WGeSiO₆ (P2, no. 3), uniaxial [001] strain of +1.5%; MACE-MPA-0 (machine-learned potential); energy relative to the unstrained cell: 0.393 meV/atom; uniaxial stress, positive in tension: 0.514 GPa
MoSeTe (P6₃mc, no. 186), biaxial ε_∥ = -1%, (0001) plane; GW (G0W0@PBE); calculated band gap: 0.93 eV
Zr₂InB (P6₃/mmc, no. 194), in the Zr₂InC lattice; GGA-PBEsol; density of states within about 0.2 eV of the Fermi level: 0.726 states/eV per atom
Zn₂SeTe (P3m1, no. 156), biaxial ε_∥ = +0.75%, (112̄0) plane; GGA-PBE; strain normal to the (11-20) plane: -0.541 %
InI (indium monoiodide), 2D sheet, +1% in-plane uniaxial strain perpendicular to the shortest lattice vector, other dimensions fixed; PET-OMAD-S (machine-learned potential); lowest optical phonon at the zone centre (negative if imaginary): 24.79 cm⁻¹
ZnMnNiO4 (Imma); PET-OMat-S (machine-learned potential); volume: 10.6 Å³/atom
HfO₂ (hafnium(IV) oxide) (Pbcn, no. 60); PET-OMAD-S (machine-learned potential); volume: 12.0 Å³/atom; vs observed: HfO2 (P21/c): volume = 11.53 Å³/atom (diffraction)
RuPt₂NiSi₄ (Pm, no. 6); GGA-PBEsol; density of states within about 0.2 eV of the Fermi level: 0.358 states/eV per atom; spin polarisation near the Fermi level: -0.13 %; largest spin moment on one atom: 0.169 μB